Task: estimate the BLYP result for InGa3Al2Sb6 (space group #156).
Answer: formation energy -0.26 eV per atom

Q: What does r²SCAN give for Zr2Ti2PbAs (space group #107) (remark: without LO-TO splitting)?
A: The highest zone-center phonon is 312 cm⁻¹.

Task: estimate the PET-OMat-S+D3(BJ) (machine-learned potential) result for BCl (space group #137) (at 0.5 GPa).
Answer: volume 20.7 Å³ per atom
Experiment gives BCl (P42/nmc) at ambient pressure a volume of 22.29 Å³/atom (diffraction).

Q: What does MACE-MPA-0 (machine-learned potential) give for RuCuAl4 (space group #166)?
A: The bulk modulus is 101 GPa.

Task: estimate the GGA-PBEsol result for CuAuSn (space group #216).
Answer: bulk modulus 105 GPa

Task: estimate the HSE06+D3(BJ) result for titanium(I) fluoride (space group #166) (+1% biaxial strain in the (0001) plane).
Answer: energy relative to the unstrained cell 2.421 meV/atom and mean in-plane stress, positive in tension 3.103 GPa

Task: estimate the TM result for Ni3AgN (space group Pm-3m) (+3% biaxial strain in the (001) plane, other dimensions held).
Answer: density of states within about 0.2 eV of the Fermi level 0.926 states/eV per atom, spin polarisation near the Fermi level -34.41 %, largest spin moment on one atom 0.306 μB, energy relative to the unstrained cell 26.68 meV/atom and mean in-plane stress, positive in tension 12.25 GPa

Task: estimate the r²SCAN result for gadolinium orthogallate (space group #161).
Answer: formation energy -2.90 eV per atom

Task: estimate the optB88-vdW result for WNbMoAl (space group P4mm).
Answer: volume 16.4 Å³ per atom

Task: estimate the HISS result for Sr2SnO3F2 (space group #129).
Answer: computed band gap 4.49 eV

Q: What does r²SCAN+rVV10 give for Cs2CaMgAs2 (space group #115)?
A: The formation energy is -0.95 eV per atom.

Task: estimate the HSE result for Ca2CoPtN (space group #123).
Answer: density of states within about 0.2 eV of the Fermi level 0.248 states/eV per atom, shear modulus (Hill average) 48.12 GPa, Young's modulus (Hill average) 123.2 GPa, elastic constant C11 143.6 GPa, elastic constant C12 35.25 GPa and elastic constant C13 52.91 GPa

Q: What does PBEsol+U give for zinc aluminum selenide (space group #121) (+2% biaxial strain in the (110) plane, other dimensions held)?
A: The energy relative to the unstrained cell is 5.921 meV/atom and the mean in-plane stress, positive in tension is 2.024 GPa.

Task: estimate the PBEsol+D3 result for CdI2-type silicon(IV) sulfide (+0.75% uniaxial strain along [11-20]) (remark: without LO-TO splitting).
Answer: highest zone-center phonon 571 cm⁻¹
As measured, unstrained SiS2 (bulk chain structure of edge-sharing tetrahedra, Ibam) has a highest zone-centre phonon of 630 cm⁻¹ (Raman).

Task: estimate the rev-vdW-DF2 result for NaSrAt3 (space group #194) (at 3 GPa).
Answer: volume 43.3 Å³ per atom

Task: estimate the optB88-vdW result for Ag2Al (space group #189).
Answer: formation energy -0.06 eV per atom

Task: estimate the SevenNet-l3i5 (machine-learned potential) result for BeAu2I3Br (space group Cm).
Answer: bulk modulus 7 GPa

Task: estimate the HSEsol+SOC result for Cs2Li4BiSb (space group #25).
Answer: elastic Debye temperature 165.2 K

Task: estimate the HISS result for Hf3InN (space group #221).
Answer: lowest optical phonon at the zone centre (negative if imaginary) -98.32 cm⁻¹

Task: estimate the GGA-PBEsol result for Ga4PAs2Sb (space group I-4).
Answer: hole mass (harmonic mean over directions) 0.080 m_e, shear modulus (Hill average) 41.46 GPa, Young's modulus (Hill average) 103.2 GPa, elastic constant C11 106.2 GPa and elastic constant C12 47.57 GPa

Q: What does rVV10+SOC give for NdHI2 (space group P63/mmc)?
A: The computed band gap is 0.32 eV.

Q: What does r²SCAN+SOC give for AgAuSn8 (space group #21) (+2% biaxial strain in the (100) plane, other dimensions held)?
A: The mean in-plane stress, positive in tension is 2.325 GPa.

Task: estimate the PET-OMat-S (machine-learned potential) result for GaAl2As2Sb (space group #119) (+0.75% uniaxial strain along [100]).
Answer: mean lattice thermal conductivity at 300 K 25.69 W/(m K), lattice thermal conductivity across the c axis at 300 K 28.57 W/(m K) and mean lattice thermal conductivity at 300 K with a single isotope of each element 26.06 W/(m K)

Q: What does v2-sregTM give for Ca4GaP (space group #123)?
A: The density of states within about 0.2 eV of the Fermi level is 0.483 states/eV per atom.